Computed values

According to GFN1-xTB (tight binding), α-Si$_3$N$_4$ (biaxially strained by +1.6% in the (10$\bar{1}$0) plane) has an energy relative to the unstrained cell of 6.239 meV/atom and a mean in-plane stress, positive in tension of 5.393 GPa.
According to PBE+D3(BJ), HgMgBr$_4$ [No. 115] (remark: without LO-TO splitting) has a highest zone-center phonon of 327 cm⁻¹.
At the SevenNet-l3i5 (machine-learned potential) level, Mo$_2$WTaAs$_4$ [No. 187] shows a formation energy of 0.27 eV per atom.
At the r2SCANh level, TiSrO$_3$ [No. 160] (biaxially strained by +0.75% in the (11$\bar{2}$0) plane) shows a calculated smallest direct gap of 3.905 eV. When unstrained TiSrO3 (cubic perovskite) is measured, the smallest direct gap is 3.75 eV (298 K, Gamma-Gamma).
According to PET-MAD-S 1.6 (machine-learned potential), GaSe [F-43m] (remark: doubtful: it includes the strain energy of another functional's geometry) has a formation energy of -0.19 eV per atom. As measured, GaSe (phase not stated) has a formation enthalpy of -38 kcal/mol (298 K).
At the PW91 level, ThCr2Si2-type Rh$_2$BaAs$_2$ (uniaxial ε_[100] = +2%, ε$_⊥$ = 0) shows a density of states within about 0.2 eV of the Fermi level of 0.818 states/eV per atom, an energy relative to the unstrained cell of 3.821 meV/atom and a uniaxial stress, positive in tension of 2.514 GPa.
According to MACE-MPA-0 (machine-learned potential), TaAlO$_4$ [No. 88] has a formation energy of -3.04 eV per atom.
At the HSE06 level, GaAgSSe [No. 7] (P1 ordering, 50% unlike pairs) shows a calculated band gap of 1.50 eV. When GaAgSSe (alloy, I-42d) is measured, the band gap is 2.33 eV (nanostructure, UV-vis absorption edge extrapolation).
At the PET-OMAD-S (machine-learned potential) level, Al$_3$Ga$_3$Y$_2$N$_8$ [No. 6] shows a lowest optical phonon at the zone centre (negative if imaginary) of 93.86 cm⁻¹.
At the LDA+U level, HgMnRbCsF$_6$ [No. 119] shows a largest spin moment on one atom of 3.049 μB.
According to r2SCAN+D3(BJ), PHF2 [P212121] (-2.25% biaxial strain in the (001) plane, other dimensions held) has a hole mass (harmonic mean over directions) of 0.982 m_e, an energy relative to the unstrained cell of 2.765 meV/atom and a mean in-plane stress, positive in tension of -0.908 GPa.
At the r2SCAN level, Sn$_4$SiGeP$_8$ [No. 6] shows a mean distance from the P site to its first shell of neighbours of 2.438 Å.
At the PBEsol level, InSn [C2/m] shows a calculated band gap of 0.00 eV. When InSn (phase not stated) is measured, the band gap is 0 eV (a metal, no gap).
According to EAM (force field), Ta [Im-3m] (at 4.5 GPa) has a volume of 17.5 Å³ per atom. As measured, Ta (Im-3m) at ambient pressure has a volume of 18.01 Å³/atom (diffraction).
According to MACE-MPA-0 (machine-learned potential), AuCs$_5$Sb$_2$ [No. 166] (remark: without LO-TO splitting) has a highest zone-center phonon of 162 cm⁻¹.
At the GFN1-xTB (tight binding) level, Mo2S3Se [P3m1] (+1% uniaxial strain along [11-20], other dimensions held) (remark: doubtful: it relaxed to a cell whose proportions differ from the given one's by over 8%) shows an energy relative to the unstrained cell of 0.832 meV/atom and a uniaxial stress, positive in tension of 1.405 GPa.
At the SevenNet-0 (machine-learned potential) level, CdSnO3 [C2/m] shows a volume of 14.6 Å³ per atom.
According to LDA, antiperovskite Cr3GaN [Pm-3m] (+1.5% uniaxial strain along [111]) has a volume of 10.6 Å³ per atom.
At the r2SCAN+D3(BJ) level, GeGa2Te4 [R-3m] (at 3 GPa) shows a volume of 25.1 Å³ per atom.
According to PBE+D3(BJ), rock-salt NaF has a volume of 12.5 Å³ per atom. In experiments on NaF (Fm-3m), the volume is 12.44 Å³/atom (303 K, diffraction).
At the PBEsol level, KRu2S6 [Fd-3m] (at 8 GPa) shows a density of states within about 0.4 eV of the Fermi level of 0.806 states/eV per atom.
According to PBE+D3(BJ), Bi$_2$In$_2$Ag [No. 107] (in the CuIn$_2$Bi$_2$ lattice) has a calculated band gap of 0.00 eV.
At the PBE level, chalcopyrite LiInS2 [I-42d] shows a volume of 23.3 Å³ per atom. When LiInS2 (Pna21) is measured, the volume is 22.43 Å³/atom (diffraction).
According to PBEsol, FeCo [No. 65] (+1% axial strain in the [001] direction) (remark: doubtful) has a density of states within about 0.2 eV of the Fermi level of 0.909 states/eV per atom, a mean Fermi velocity of 3.450 10⁵ m/s, a largest spin moment on one atom of 2.519 μB and an energy relative to the unstrained cell of 0.744 meV/atom. In experiments on unstrained FeCo (Pm-3m), the ordered moment is 2.8 μB (for Fe, ordered alloy, approximate, neutron diffraction and magnetization).
At the rVV10 level, NbS2 [P63/mmc] (at 8 GPa) shows a calculated band gap of 0.00 eV. Experimentally, NbS2 (2H, P63/mmc) at ambient pressure has a band gap of 0 eV (a metal, no gap).
At the PBE level, W$_5$Ti$_2$ [No. 69] shows a density of states within about 0.2 eV of the Fermi level of 0.836 states/eV per atom.
According to PBE+U, Mn2Cr3O8 [P63mc] has a volume of 10.9 Å³ per atom.
According to PBE, SnGaCo$_2$ [No. 123] has a formation energy of -0.02 eV per atom.
At the SevenNet-0 (machine-learned potential) level, W$_2$Ta [No. 69] (biaxially strained by +0.75% in the (001) plane) (remark: without LO-TO splitting) shows a highest zone-center phonon of 170 cm⁻¹.
At the PBEsol level, B2 PdHf shows a bulk modulus of 168 GPa.
According to PBEsol, Heusler MnNi2Ge [Fm-3m] (at 5 GPa) has a density of states within about 0.2 eV of the Fermi level of 0.672 states/eV per atom, a mean Fermi velocity of 3.961 10⁵ m/s, a spin polarisation near the Fermi level of -26.00 % and a largest spin moment on one atom of 3.148 μB.
According to MACE-MPA-0 (machine-learned potential), MnNa$_4$SiF$_{12}$ [No. 166] (remark: without LO-TO splitting) has a highest zone-center phonon of 739 cm⁻¹.